Hg4S3Te (P3m1) / Stillinger-Weber (force field) / elastic modulus C<sub>44</sub> 18.51 GPa / VRH Poisson's ratio 0.355 / polycrystalline longitudinal sound velocity 3.280 km/s / shear sound speed (polycrystalline) 1.555 km/s / elastic Debye temperature θ<sub>D</sub> 173.7 K
HgCdZn<sub>2</sub>S<sub>4</sub> (#111) / HSE / formation enthalpy -0.73 eV per atom
SnGe<sub>8</sub>Si<sub>3</sub> (#25) / r²SCAN / mean atomic volume 23.0 Å^3/atom
ordered Mg<sub>0.5</sub>Zn<sub>0.5</sub>O (#129), at a pressure of 4 GPa / r²SCAN / mean atomic volume 9.3 Å^3/atom
GaHfGe (#74) / SG4 (remark: doubtful: it relaxed to a cell whose proportions differ from the given one's by over 8%) / mean atomic volume 17.1 Å^3/atom
Cd2SeTe (P3m1) / rMS-RPBEl / formation enthalpy -0.49 eV per atom
Hg5SeTe4 (I-4m2) / PET-OMat-S (machine-learned potential) (remark: without LO-TO splitting) / ω<sub>max</sub>(Γ) 137 1/cm
SnSrF<sub>6</sub> (#149), +3.6% shear, axes [11-20] and [1-100] / r²SCAN / nearest-neighbor distance averaged over all atoms 2.028 Å / shortest bond length from Sn to its first coordination sphere 1.972 Å / d<sub>max</sub> from Sn to its first coordination shell 1.974 Å
NdCsS<sub>2</sub> (#194) / PBEsol+U / theoretical electronic band gap 1.85 eV
SnGeSi (P3m1), +2% biaxial strain in the (0001) plane, other dimensions held / r²SCAN / nearest-neighbor distance averaged over all atoms 2.525 Å / shortest bond length from Si to its first coordination sphere 2.359 Å / d<sub>max</sub> from Si to its first coordination shell 2.612 Å
Sr<sub>3</sub>S<sub>2</sub>Se (#164) / rMGGAC / hole effective mass m<sub>h</sub>* harmonically averaged over directions 0.626 m0
cubic BaFeO3 (Pm-3m) / PET-OMat-S (machine-learned potential) (remark: without LO-TO splitting) / ω<sub>max</sub>(Γ) 425 1/cm
SrO<sub>4</sub>Br<sub>2</sub> (#68) / HSE06+D3 (remark: without LO-TO splitting) / ω<sub>max</sub>(Γ) 787 1/cm
PoGa2S4 (I4/m), +3.6% biaxial strain in the (001) plane / HSE / theoretical minimum direct band gap 2.735 eV
Zr<sub>3</sub>S<sub>5</sub>Te (#156), +3% uniaxial deformation along [11-20] / MN12-SX / near-Fermi-level density of states (DOS, window half-width ≈ 0.2 eV) 0.106 states/eV per atom
AlGaInN<sub>3</sub> (#156), -3% biaxial strain parallel to (11-20) / B1WC / theoretical electronic band gap 2.02 eV
ordered Sn<sub>0.1</sub>Si<sub>0.3</sub>Ge<sub>0.6</sub> (#8) / HSE (remark: without LO-TO splitting) / ω<sub>max</sub>(Γ) 406 1/cm
Cd3ZnSe3Te (Cm), at 1.5 GPa / HSE / unit-cell parameter a 15.93 Å / cell length b 4.284 Å / c 7.456 Å / density ρ 5.660 g/cm^3 / nearest-neighbor distance averaged over all atoms 2.573 Å / shortest bond length from Se to its first coordination sphere 2.471 Å
AlIrPt<sub>2</sub>Co<sub>2</sub> (#99) / TPSS / magnetization M 0.64 μB/atom
MgHg<sub>2</sub>PbTe<sub>4</sub> (#82) / MVS / theoretical electronic band gap 1.57 eV
CrGe<sub>2</sub> (#180) / r²SCAN / mean atomic volume 13.6 Å^3/atom
tetragonal rutile SnO<sub>2</sub> / r²SCAN / unit-cell parameter a 4.766 Å / c 3.208 Å / density ρ 6.869 g/cm^3 / nearest-neighbor distance averaged over all atoms 2.062 Å / mean bond length at the Sn site for 6-fold coordination 2.067 Å; vs experiment: a = 4.737, c = 3.185 Å (tetragonal), density = 6950 kg/m³ (tetragonal, 293 K)
Al<sub>2</sub>PdCuTi<sub>2</sub> (#12) / HSE / formation enthalpy -0.55 eV per atom
RhLiNa<sub>2</sub>H<sub>6</sub> (#164), +0.8% biaxial strain parallel to (0001) / AM05 / lowest optical phonon frequency at Γ (imaginary shown as negative) 127.7 1/cm
MgCaS<sub>2</sub> (#123) / PET-OMAD-S (machine-learned potential) / elastic modulus C<sub>44</sub> 37.18 GPa / VRH Poisson's ratio 0.229 / polycrystalline longitudinal sound velocity 6.874 km/s / shear sound speed (polycrystalline) 4.077 km/s / elastic Debye temperature θ<sub>D</sub> 494.6 K
zinc-blende GaSb (F-43m), at 3 GPa / vdW-DF3-opt2 / mean atomic volume 27.5 Å^3/atom
GaBNAs (Amm2) / AK13 / hole effective mass m<sub>h</sub>* harmonically averaged over directions 0.338 m0
α-Ti, +1.5% biaxial strain parallel to (10-10) / HSE / theoretical electronic band gap 0.00 eV; vs experiment: unstrained Ti (P63/mmc): band gap = 0 eV (a metal, no gap)
MoHfCN (#174) / BEEF-vdW / formation enthalpy -0.48 eV per atom
FeZr<sub>2</sub> (#63) / r²SCAN (remark: doubtful) / lowest optical phonon frequency at Γ (imaginary shown as negative) 85.45 1/cm
InGa2AlSb2As2 (Cm), -1% uniaxial strain along [001] / HSE / theoretical minimum direct band gap 0.917 eV / strain energy 0.802 meV/atom / uniaxial stress σ (positive in tension) -0.939 GPa
CdBeSSe (#25) / WC / theoretical minimum direct band gap 1.387 eV